PBEsol predicts that HfTiIr6 (No. 225) has an aggregate compressional wave velocity VP of 5.295 km/s, a polycrystalline shear wave velocity of 2.995 km/s and a Debye temperature (elastic) of 405.7 K.
AM05 gives Nb6Cu3Ag (No. 38) a theoretical band gap of 0.00 eV.
BEEF-vdW predicts that Ti4Zn3Hg (I4/mmm) has an average DOS within approximately ±0.2 eV of the Fermi level of 0.872 states/eV per atom, a spin polarisation near the Fermi level of -18.97 % and a maximum spin magnetic moment on a single atom of 0.572 μ_B.
PET-OMAD-S (machine-learned potential) predicts that Ba2AuBi (No. 225) has an aggregate compressional wave velocity VP of 2.535 km/s, a polycrystalline shear wave velocity of 1.351 km/s and a Debye temperature (elastic) of 137.7 K.
In the lab, NiWO4 (P2/c) shows an ordered moment of 2.25 μB (for Ni, by neutron diffraction, on a single crystal). HSE06 gives nickel(II) tungstate (No. 13) (biaxially strained by +1.5% in the (010) plane, cell otherwise fixed) (remark: not the ground state) a maximum spin magnetic moment on a single atom of 1.770 μ_B, a strain energy per atom of 5.823 meV atom⁻¹ and an average in-plane stress (σxx + σyy)/2 (tensile > 0) of 5.619 GPa.
PBEsol predicts that FrInSe2 (R-3m) has a B0 of 38 GPa.
In experiments on unstrained MnNi3 (Cu3Au(L1_2) type, ordered, Pm-3m), the saturation moment per atom is 1.1 μB (extrapolated to 0 K, highest reported value). optB88-vdW predicts that L12 MnNi3 (No. 221) (-0.8% equibiaxial strain in (001)) has a magnetic moment per atom of 1.17 μB/atom.
r2SCAN gives disodium hexafluorozirconate (No. 189) a theoretical minimum direct energy gap of 7.539 eV.
SevenNet-0 (machine-learned potential) predicts that BaCaCO3F2 (No. 194) has a B0 of 49 GPa.
PET-OMat-S (machine-learned potential) predicts that Y2AgHgGa4Al2 (No. 21) has a mean atomic volume of 19.9 Å³/atom.
SevenNet-0 (machine-learned potential) gives MnCoB (Ima2) (remark: doubtful: the cell and its end members may not have kept one structure) a ΔH_mix relative to Mn2B (I4/mcm) and Co2B (I4/mcm) of 18.09 meV atom⁻¹.
HSE06 gives NbRuAl (P-6m2) a C44 of -5.16 GPa.
r2SCAN+D3(BJ)-ATM gives Rb2OsO2F4 (C2/m) (+2.25% shear strain between [010] and [100]) a lowest zone-center optical phonon frequency (negative if imaginary) of 71.69 cm⁻¹, a one-third of the trace of the high-frequency dielectric tensor of 2.574 and a static refractive index n(0) averaged over directions of 1.604.
r2SCAN predicts that Mo2CoPt5 (No. 38) has an average DOS within approximately ±0.4 eV of the Fermi level of 0.845 states/eV per atom, a spin polarisation near the Fermi level of -1.02 %, a highest Γ-point phonon frequency of the simulation cell of 209.7 cm⁻¹, a maximum spin magnetic moment on a single atom of 1.996 μ_B and a ΔH_mix relative to MoCo3 (P63/mmc) and MoPt3 (P63/mmc) of -11.36 meV atom⁻¹.
PET-OMat-S (machine-learned potential) gives Ba2BiTaO6 (C2/m) (+2% uniaxial strain along [001]) a strain energy per atom of 3.058 meV atom⁻¹ and a uniaxial stress (tension positive) of 3.035 GPa.
HSE06 gives MnFe2 (No. 63) (-2.4% equibiaxial strain in (100)) a theoretical band gap of 0.00 eV.
r2SCAN predicts that YTa2Ni2 (No. 139) has an average DOS within approximately ±0.2 eV of the Fermi level of 1.349 states/eV per atom.
When GaSe (P63/mmc) is measured, the volume is 24.13 Å³/atom (diffraction). r2SCAN predicts that gallium(II) selenide (No. 58) has a mean atomic volume of 26.3 Å³/atom.
PBEsol gives SrSeF6 (No. 12) (remark: doubtful) a direction-averaged hole mass mh (harmonic mean) of 1.405 m_e.
HSE06 gives CsPdCl3 (No. 12) a d_avg (Cl site to first-shell neighbours) of 2.303 Å.
r2SCAN+D3(BJ) gives C2H3AgClN (No. 11) (at a pressure of 3 GPa) (remark: without LO-TO splitting) a highest-frequency Γ mode without LO–TO splitting of 3134 cm⁻¹.
WC predicts that magnesium metagermanate ilmenite (-1% axial strain in the [0001] direction) has a strain energy per atom of 0.763 meV atom⁻¹ and a uniaxial stress (tension positive) of -2.453 GPa.
MACE-MPA-0 (machine-learned potential) predicts that Cd4SSe3 (No. 8) has a mean atomic volume of 29.2 Å³/atom.
GAM predicts that Ag2CdSnS4 (Pm) (+4.5% uniaxial strain along [100]) has a strain energy per atom of 7.295 meV atom⁻¹ and a uniaxial stress (tension positive) of 1.982 GPa.